ordered Ge₀.₂₅Si₀.₇₅ in P3m1, trigonal (+1.6% (0001) biaxial strain) was studied in HSE06, where its computed band gap equals 1.1 eV.
Within PBEsol, rock-salt ScN in Fm-3m is found to have a Hill shear modulus of 165.3 GPa, an isotropic Young's modulus in the Voigt–Reuss–Hill (VRH) scheme of 393.9 GPa, an elastic modulus C11 of 426.0 GPa, an elastic modulus C12 of 106.3 GPa, an elastic modulus C44 of 169.0 GPa and a highest Γ-point phonon frequency of the simulation cell of 534.6 1/cm.
RuCu₂Al in F4̄3m, cubic was studied in PBEsol (remark: without LO-TO splitting), where its highest optical phonon frequency at Γ equals 317 1/cm.
zinc-blende GaP in F-43m was studied in PBEsol, where its unit-cell parameter a equals 5.436 Å, its mass density equals 4.163 g cm⁻³, its average distance from each atom to its closest neighbor equals 2.354 Å, its shortest Ga–neighbor distance in the first coordination shell equals 2.354 Å and its longest Ga bond length in the first coordination shell equals 2.354 Å. Experimentally, GaP (F-43m) has a = 5.451 Å (zincblende, 300 K) and a density of 4.129 g/cm³ (zincblende).
NbTiCN in P3m1, trigonal was studied in r2SCAN, where its Debye temperature (elastic) equals 755.5 K.
BeHgS₂ in P3m1, trigonal was studied in HSE06, where its computed band gap equals 1.8 eV.
rock salt lutetium monosulfide (+1.5% biaxial strain in (001), no Poisson relaxation) was studied in PBEsol, where its bulk resistivity at room temperature equals 25 micro-ohm cm.
breithauptite (nickel antimonide) was studied in PBEsol, where its bulk modulus B equals 129 GPa.
body-centered cubic tungsten was studied in PBEsol, where its elastic modulus C44 equals 148.5 GPa, its ν_H equals 0.296, its speed of sound (longitudinal, polycrystalline) equals 5.240 km/s, its isotropic aggregate V_S equals 2.823 km/s and its Debye temperature (elastic) equals 374.6 K. When it is measured, the C44 is 152 GPa (cubic, single crystal), the Poisson's ratio is 0.28 (bulk), the longitudinal speed of sound is 5.41 km/s (bulk (plate) velocity, drawn), the transverse speed of sound is 2.909 km/s (cubic, 0 K) and the Debye temperature is 388 K (bcc, 0 K, calorimetric).
Within r2SCAN, calcite calcium carbonate in R3̄c, rhombohedral (at 5 GPa) is found to have a cell volume per atom of 12 Å3/atom. As measured, CaCO3 (R-3c) at ambient pressure has a volume of 12.29 Å³/atom (298 K, diffraction).
ordered Sc₀.₅Al₀.₅N in P3m1, trigonal (-4.5% biaxial strain in (0001), no Poisson relaxation) was studied in PET-OMat-S (machine-learned potential), where its E_strain equals 62.96 meV atom⁻¹ and its mean in-plane stress σ_∥ (positive = tensile) equals -19.54 GPa.
Within LDA, YGaN₂ in P4̄m2, tetragonal is found to have a m_e* of 0.22 m_e.
MgBeSe₂ in P3m1, trigonal was studied in MS2, where its directional harmonic mean hole mass ⟨1/m_h*⟩⁻¹ equals 0.605 m_e.
B2 YIn in Pm3̄m, cubic was studied in PBEsol, where its computed band gap equals 0.0 eV.
Within r2SCAN, B2 ruthenium aluminide in Pm3̄m, cubic is found to have a mean density of states in a window of roughly ±0.2 eV centred on E_F of 0.742 states/eV per atom, an average Fermi velocity of 5.883 10⁵ m/s, a ħω_p (directional average) of 7.997 eV and a mean ρ_0 × λ over crystal directions of 5.579 10⁻¹⁶ Ω m².
Within PET-OMAD-S (machine-learned potential), Ga2S3 in R-3c is found to have a cell volume per atom of 18 Å3/atom. Experimentally, Ga2S3 (Cc) has a volume of 21.34 Å³/atom (294 K, diffraction).